Computed values

crystal & space group & system & theory & remark & result & experiment \\
\hline
L12 TiPd$_{3}$ & Pm-3m, cubic & - & EAM (force field) & - & mean atomic volume 15.7 Å³/atom & volume = 13.94 Å³/atom (diffraction) \\
FeS & P4/nmm, tetragonal & - & WC & not the ground state & electronic density of states near the Fermi level (within about 0.2 eV) 0.930 states/eV per atom; avg. Fermi velocity v$_{F}$ 2.842 10⁵ m/s; DOS spin polarization near E$_{F}$ -40.19 %; maximum site-projected spin moment 1.298 μB & FeS (hexagonal): ordered moment = 4 μB (for Fe, neutron diffraction) \\
Ge$_{3}$S$_{2}$Se & P-3m1, trigonal & - & DFT (PBEsol) & - & enthalpy of formation -0.26 eV/atom & - \\
B2 CsBr & - & - & B3LYP & - & calculated lowest direct bandgap 6.176 eV & band gap = 7.3 eV \\
Zr$_{2}$SbAs$_{3}$S$_{12}$ & Pm, monoclinic & - & r2SCAN meta-GGA & - & calculated lowest direct bandgap 1.361 eV & - \\
CrSO$_{4}$ & Pnma, orthorhombic & - & r2SCAN meta-GGA & - & magnetization M 0.00 Bohr magnetons per atom & - \\
MoCoSi & Amm2 & - & DFT (PBEsol) & - & mean atomic volume 12.0 Å³/atom & - \\
Se & Pm-3m & +1.2% biaxial strain in the (001) plane & PBE+SOC & - & mean atomic volume 24.2 Å³/atom & unstrained Se (P21/c): volume = 30.28 Å³/atom (diffraction) \\
ordered Hf$_{0.2}$Zr$_{0.8}$O$_{2}$ & I4/m, tetragonal & +1.5% biaxial strain in the (001) plane & DFT (PBEsol) & doubtful: the result may have an error that comes from the set-up or the analysis & CBM effective mass 0.77 m₀ & - \\
ordered In$_{0.5}$Ga$_{0.5}$N & P3m1, trigonal & +1.5% biaxial strain in the (10-10) plane & DFT (PBEsol) & - & E$_{strained}$ − E$_{unstrained}$ 5.073 meV atom⁻¹; average in-plane stress (tensile positive) 4.241 GPa & - \\
BaSc$_{2}$HfO$_{6}$ & P4/mmm, tetragonal & - & HSE06 hybrid DFT & - & calculated lowest direct bandgap 3.028 eV & - \\
Ag$_{2}$PdPbO$_{4}$ & I-4m2, tetragonal & - & DFT (PBEsol) & - & mean atomic volume 13.4 Å³/atom & - \\
VCo3N & Pm-3m & +0.5% biaxial strain in the (001) plane & PET-OMat-S (machine-learned potential) & - & E$_{strained}$ − E$_{unstrained}$ 0.753 meV atom⁻¹; average in-plane stress (tensile positive) 2.220 GPa & - \\
VPtSi & P-62m, hexagonal & - & vdW-DF-C09 & not the ground state & magnetization M 0.36 Bohr magnetons per atom & - \\
Ru$_{4}$Ir$_{3}$ & P3m1, trigonal & -0.75% uniaxial strain along [11-20] & CHGNet 0.3.0 (machine-learned potential) & - & E$_{strained}$ − E$_{unstrained}$ 0.481 meV atom⁻¹; axial stress under uniaxial loading (tensile positive) -1.511 GPa & - \\
CaCu$_{3}$Sn$_{4}$O$_{12}$ & Im-3, cubic & on the lattice of CaCu3Ru4O12 & DFT (PBEsol) & - & magnetization M 0.15 Bohr magnetons per atom & - \\
ZrMo$_{3}$C$_{2}$N$_{2}$ & P-3m1, trigonal & +3% biaxial strain in the (11-20) plane, other dimensions held & r2SCAN meta-GGA & - & electronic density of states near the Fermi level (within about 0.2 eV) 0.407 states/eV per atom; E$_{strained}$ − E$_{unstrained}$ 42.87 meV atom⁻¹; average in-plane stress (tensile positive) 19.52 GPa & - \\
chalcopyrite CuGaSe$_{2}$ & I-42d, tetragonal & +1% uniaxial strain along [110] & DFT (PBEsol) & doubtful: the gap is so narrow that the bands may be crossed or inverted & calculated lowest direct bandgap 0.102 eV & unstrained CuGaSe2 (chalcopyrite, I-42d): band gap = 1.67 eV \\
CdI2-type MgI$_{2}$ & - & - & DFT-LDA & - & direction-averaged hole mass m$_{h}$ (harmonic mean) 0.646 m₀ & - \\
NbW$_{2}$MoS$_{8}$ & P3m1, trigonal & -1.5% biaxial strain in the (0001) plane, other dimensions held & r²SCAN+D3(BJ) & - & calculated energy gap 0.00 eV & - \\
FePt$_{2}$ & P-3m1, trigonal & - & MS2 & doubtful: it includes the strain energy of another functional's geometry & enthalpy of formation -0.16 eV/atom & - \\
ordered In$_{0.75}$Al$_{0.25}$P & Amm2, orthorhombic & - & PET-MAD-S 1.6 (machine-learned potential) & - & mean atomic volume 24.3 Å³/atom & - \\
V$_{2}$SiN$_{2}$S$_{2}$ & P-6m2, hexagonal & -0.8% biaxial strain in the (0001) plane & DFT (PBE) & - & softest optical mode frequency at q = 0 (negative if unstable) 150.5 cm-1 & - \\
IrPb & Pm-3m, cubic & - & PET-OMAD-S (machine-learned potential) & without LO-TO splitting & highest phonon wavenumber at q = 0 (without LO–TO splitting) 104 cm-1 & - \\